First-principles data

Cr3Si-type Nb3Rh
functional: r2SCAN
volume per atom: 17 Å³/atom
experiment: volume 16.73 Å³/atom (diffraction)

Heusler MgNi2In (space group Fm-3m)
functional: r2SCAN
density: 7.45 g/cm³
energy relative to competing phases: 16 meV/atom
crystal binding energy relative to isolated atoms: 3.53 eV per atom
DOS at EF: 0.57 per eV per atom

CaVO2 (space group R-3m), (10-14) surface
functional: r2SCAN
adsorption energy of atomic hydrogen on a surface anion: 1.44 eV

monoclinic lead bromide (PbBr4) (space group P2_1/c)
functional: r2SCAN+rVV10
density: 4.92 g/cm³
energy relative to competing phases: 142 meV/atom
crystal binding energy relative to isolated atoms: 2.30 eV per atom

monoclinic thallium scandium selenide (Tl3ScSe3) (space group P2_1/m), neutral V_{Se}
functional: r2SCAN
vacancy-induced Δμ_tot: 0.00 μ_B

NiWO4 (space group P2/c)
functional: r2SCAN
density: 8.00 g/cm³
energy relative to competing phases: -60 meV/atom

trigonal KPbIO6 (space group P312)
functional: HSE06
computed energy band gap: 3.1 eV

Sc5AsS4 (space group Immm)
functional: r2SCAN+rVV10
elongation of the equilibrium crystal habit: 1.01
flatness of the crystal's equilibrium form: 1
mean surface energy of the equilibrium morphology: 0.828 J/m²
nanoparticle formation energy (size 5 nm): -1.911 eV per atom
sphericity Ψ of the equilibrium particle shape: 0.81

Tm5Ir4Ge10 (space group P4/mbm)
functional: r2SCAN
B0: 132 GPa

rhombohedral Ni3(O2)4 (space group R-3), element: O, hole: whole
functional: r2SCAN, with a whole hole
remark: may be 1 to 2 eV off in a magnet with no gap
O K-edge E0 (first inflection, FCH): 533.0 eV
energy of the first absorption maximum at the oxygen K edge in the full-core-hole (FCH) approximation: 533.4 eV
position of the oxygen K-edge absorption maximum in the full core-hole (FCH) approximation: 533.4 eV

trigonal barium hafnium tungsten oxide (Ba24Hf5WO36) (space group P-3)
functional: r2SCAN
density: 6.84 g/cm³
energy relative to competing phases: 71 meV/atom
crystal binding energy relative to isolated atoms: 5.94 eV per atom

Nd5Te7 (space group C2/m), (001) surface
functional: RPBE
remark: on the first side of (001), O next to Nd, H to Te
Ea(H2O(g) dissociative adsorption, RPBE): 0.22 eV
ΔE‡(H2O* dissociation, RPBE): 0.98 eV
RPBE transition-state energy for H2O dissociation: 0.224 eV

La2SiO4Se (space group Pbcm)
functional: DD-r2SCANH with spin-orbit coupling
DD-r²SCANH direct–fundamental gap difference Eg,dir − Eg: 0.09 eV

D022 TiAl3, (001) facet
functional: the study of adsorption in HSE06+D4 (starting from r2SCAN's structures)
HSE06+D4 adsorption energy of hydrogen: -0.97 eV

orthorhombic Ag2SiO3 (space group P2_12_12_1)
functional: r2SCAN
electron effective mass for density of states calculations: 0.51 m0
hole DOS mass: 3.73 m0
smallest splitting between the lowest and next conduction bands near the conduction band minimum: 1.45 eV
electron effective mass in the lightest direction: 0.43 m0
largest principal value of the conduction-band effective mass tensor: 0.62 m0
energy separation between the CBM and the opposite-spin conduction band edge: 0.00 eV

triclinic Sr3Ge2B6O16 (space group P-1)
functional: r2SCAN
density: 4.10 g/cm³
energy relative to competing phases: -9 meV/atom
crystal binding energy relative to isolated atoms: 6.20 eV per atom